With HSE06@PBE, we obtain for Na4 O5 Te1 [P-1] (at 12 GPa) a calculated smallest valence-to-conduction band gap at the same k-point of 4.408 eV. With PBE+D3, we obtain for InGaN2 [P-4m2] a calculated band gap of 0.26 eV. Experimentally, In0.5Ga0.5N (alloy, wurtzite, P63mc) has a band gap of 1.75 eV (film, 295 K, optical absorption). Calculations on ordered In0.5Ga0.125Sc0.375N [P3m1] with PET-OMAD-S (machine-learned potential) yield a lowest zone-center optical phonon frequency (negative if imaginary) of 40.21 cm-1. Calculations on Hf1 Nb1 O8 Zr2 [I-4] (-3% uniaxial strain along [001], other dimensions held) with MACE-MPA-0 (machine-learned potential) yield an elastic strain energy of 11.54 meV/atom and a σ_uniaxial (tensile > 0) of -11.28 GPa. With GGA-PBE, we obtain for Ga1 Li1 Se2 [R3m] (+3.6% shear strain between [1-100] and [0001]) an elastic strain energy of 0.962 meV/atom and a tangential stress of 0.343 GPa. With optB88-vdW, we obtain for ordered Zr0.5Ti0.5S2 [P-3m1] a V/N of 21.1 A^3/atom. Calculations on Al1 As3 Ga2 [P3m1] with r²SCAN yield a V/N of 22.8 A^3/atom. Calculations on tetragonal PbTiO3 [P4mm] (-3% biaxial strain in the (001) plane) with GGA-PBEsol yield a calculated smallest valence-to-conduction band gap at the same k-point of 2.713 eV. Calculations on ordered InP0.2As0.4Sb0.4 [R3m] (+3% biaxial strain in the (0001) plane, other dimensions held) with PET-OMat-S (machine-learned potential) yield an elastic strain energy of 17.22 meV/atom and a mean in-plane stress σ∥ (positive = tensile) of 2.705 GPa. Calculations on Al1 Cu1 Ni1 [I4mm] (+2% biaxial strain in the (100) plane) with GGA-PBE yield a V/N of 12.3 A^3/atom. Calculations on Pb3Ti2SnO9 [Cm] (-3% uniaxial strain along [001]) with GGA-PBE yield a longest Ti–neighbour distance in the first coordination sphere of 1.747 Å and a mean strain normal to the load axis of 0.307 %. With GGA-PBE, we obtain for Bi1 O4 V1 [P-4m2] a V/N of 12.4 A^3/atom. Experiment gives Bi1 O4 V1 (Pbcn) a volume of 13.51 Å³/atom (diffraction). With LDA, we obtain for La2 Lu1 O6 Y1 [P3m1] (remark: doubtful: it includes the strain energy of another functional's geometry) a formation energy of -3.73 eV per atom. Calculations on a two-dimensional crystal of Se4 Sn1 Zr1 (+1.2% biaxial strain in its plane) with r²SCAN yield an elastic strain energy of 2.727 meV/atom and a mean normal membrane stress (tension positive) of 0.864 N/m. With GGA-PBE, we obtain for Fe7 Ni1 [C2/m] (+0.8% uniaxial strain along [100]) a unit cell dimension a of 4.987 Å, a unit-cell parameter b of 16.16 Å, a cell length c of 2.467 Å, a mass per unit volume of 7.973 g/cc, an average nearest-neighbor distance ⟨dNN⟩ of 2.466 Å and a shortest bond length from Ni to its first coordination sphere of 2.467 Å. Calculations on Hf1 O6 Si2 [C2] with GGA-PBE (remark: doubtful) yield a directional harmonic mean hole mass ⟨1/mh*⟩⁻¹ of 3.810 mₑ. Calculations on TaNbO5 [I4mm] with GGA-PBE yield a formation energy of -2.64 eV per atom. Calculations on O4 Ti1 V1 [Cmmm] (+0.75% biaxial strain in the (100) plane) with GGA-PBE yield a net magnetic moment μ of 0.17 μ_B/atom. With LDA, we obtain for Ge1 Mg1 N4 Sn2 [C2] (+4.5% shear strain between [001] and [010]) a calculated smallest valence-to-conduction band gap at the same k-point of 0.893 eV. Calculations on Co1 F2 [P42/mnm] (on the lattice of MnF2) with PBE+U yield a calculated band gap of 3.51 eV. With PBE+U, we obtain for C6 Eu5 Mn2 [R-3m] a V/N of 19.6 A^3/atom. Calculations on Hf4 Ni1 Rh1 [F-43m] with GGA-PBE yield a V/N of 18.8 A^3/atom. Calculations on Sn2GeSiO8 [Cmm2] with GGA-PBEsol yield a formation energy of -1.97 eV per atom. With GGA-PBEsol, we obtain for Li1 P1 S4 Zn1 [I-4] (at 0.5 GPa) a calculated smallest valence-to-conduction band gap at the same k-point of 3.010 eV.